First-principles data

formula & space group & system & functional & remark & highest-frequency Γ mode without LO–TO splitting [1/cm] & lab value \\
\hline
trigonal hafnium tantalum oxide (HfTa$_2$O$_6$) & P$\bar{3}$m1, #164 & - & MACE-MPA-0 (machine-learned potential) & doubtful: it relaxed to a cell whose proportions differ from the given one's by over 8%; without LO-TO splitting & 522 & - \\
rock-salt neodymium monosulfide & - & -1.2% uniaxial strain along [001] & CHGNet 0.3.0 (machine-learned potential) & without LO-TO splitting & 192 & - \\
trigonal ordered Ge$_{0.25}$Si$_{0.75}$ & P3m1, #156 & -1.6% uniaxial strain along [0001] & MACE-MPA-0 (machine-learned potential) & without LO-TO splitting & 403 & Ge0.25Si0.75 (diamond-type random alloy, Fd-3m): highest zone-centre phonon = 502 cm⁻¹ (film, 300 K, Raman scattering) \\
trigonal Al$_3$P$_2$As & P3m1, #156 & - & r2SCAN+rVV10 & without LO-TO splitting & 448 & - \\
trigonal ordered Sn$_{0.25}$Ge$_{0.375}$Si$_{0.375}$ & P3m1, #156 & at 8 GPa & PET-OMAD-S (machine-learned potential) & without LO-TO splitting & 495 & - \\
ordered Mo$_{0.5}$W$_{0.5}$S$_2$ & - & two-dimensional structure & PET-MAD-S 1.6+D3(BJ) (machine-learned potential) & without LO-TO splitting & 423 & - \\
cubic Fe-Sn compound Fe$_3$Sn & Pm$\bar{3}$m, #221 & - & r2SCAN meta-GGA & without LO-TO splitting & 266 & - \\
orthorhombic lithium indium tantalum phosphide (LiInTaP$_3$) & Ama2, #40 & - & PET-MAD-S 1.6 (machine-learned potential) & doubtful: it relaxed to a cell whose proportions differ from the given one's by over 8%; without LO-TO splitting & 393 & - \\
tetragonal zirconium chromium nitride (ZrCrN$_2$) & P4/mmm, #123 & - & MACE-MPA-0 (machine-learned potential) & without LO-TO splitting & 485 & - \\
wurtzite gallium nitride & P6$_3$mc, #186 & -1.5% biaxial strain in the (0001) plane & vdW-DF2 & without LO-TO splitting & 625 & unstrained GaN (P63mc): highest zone-centre phonon = 692 cm⁻¹ (300 K, inelastic x-ray scattering) \\
tetragonal Hf-Ag compound Hf$_2$Ag & I4/mmm, #139 & +3% biaxial strain in the (001) plane & AM05 & doubtful: differences from other cells or methods may come from unequal k-meshes, smearings or other settings; without LO-TO splitting & 160 & - \\
tetragonal SrTiO$_3$ (strontium titanate) & P4mm, #99 & - & DFT (PBEsol) & without LO-TO splitting & 547 & SrTiO3 (cubic perovskite, Pm-3m): highest zone-centre phonon = 546 cm⁻¹ (earlier experimental reports) \\
antifluorite magnesium stannide & - & at 3 GPa & r2SCAN meta-GGA & without LO-TO splitting & 247 & Mg2Sn (antifluorite, Fm-3m) at ambient pressure: highest zone-centre phonon = 221 cm⁻¹ (ceramic, 300 K, Raman spectroscopy) \\
BiIn$_3$Se$_2$Te$_4$ & - & two-dimensional structure & PET-MAD-S 1.6 (machine-learned potential) & without LO-TO splitting & 193 & - \\
rhombohedral Zn$_2$PBr & R3m, #160 & -1% biaxial strain in the (0001) plane & PBE+D3(BJ) & without LO-TO splitting & 370 & - \\
2H-AgGaO2 & P63/mmc & -3.6% biaxial strain in the (0001) plane, other dimensions held & DFT (PBE) & without LO-TO splitting & 696 & unstrained AgGaO2 (3-layer polytype, R-3m): highest zone-centre phonon = 674 cm⁻¹ (powder, Raman) \\